With rVV10, we obtain for V3Hf4Ga (space group Pmmm) (remark: doubtful) a net magnetic moment of 0.23 μB per atom.

With DFT-PBEsol, we obtain for PdRu6Sn4 (space group P3m1) (at 3 GPa) a net magnetic moment of 0.09 μB per atom.

With DFT (r2SCAN), we obtain for WTi3O8 (space group Immm) (-2.4% biaxial strain in the (001) plane) a net magnetic moment of 0.15 μB per atom.

With DFT (r2SCAN), we obtain for PdF2-type NiF2 (space group Pa-3) a net magnetic moment of 0.67 μB per atom.

With hybrid DFT (HSE06), we obtain for Co2PdSiO4 (space group Fmm2) (-3% biaxial strain in the (001) plane) a net magnetic moment of 0.75 μB per atom.

With r²SCAN+rVV10, we obtain for chromium diantimonide (CrSb2) (space group Pnn2) (+2% uniaxial strain along [100]) a net magnetic moment of 0.00 μB per atom. When unstrained CrSb2 (I4/mcm) is measured, the saturation moment per atom is 0.4 μB (saturation moment).

Calculations on Co3CuAg4 (space group P4/mmm) with DFT-PBEsol yield a net magnetic moment of 0.65 μB per atom.

With rMS-RPBEl, we obtain for hexagonal FeGe (space group P6/mmm) (+2.4% uniaxial strain along [11-20], other dimensions held) a net magnetic moment of 0.72 μB per atom. When unstrained FeGe (cubic B20, P213) is measured, the saturation moment per atom is 0.5 μB.

With HSE03, we obtain for RuTi2O6 (space group P312) (+1.5% biaxial strain in the (0001) plane) a net magnetic moment of 0.22 μB per atom.

Calculations on K2BaMnV2O8 (space group P-3m1) (+1% biaxial strain in the (11-20) plane) with hybrid DFT (HSE06) yield a net magnetic moment of 0.36 μB per atom.

With DFT (r2SCAN), we obtain for Mn3PtPdNi7 (space group Fmmm) a net magnetic moment of 1.39 μB per atom.

With PBEsol+SOC, we obtain for Sr2UCoO6 (space group Fm-3m) (remark: doubtful) a net magnetic moment of 0.10 μB per atom.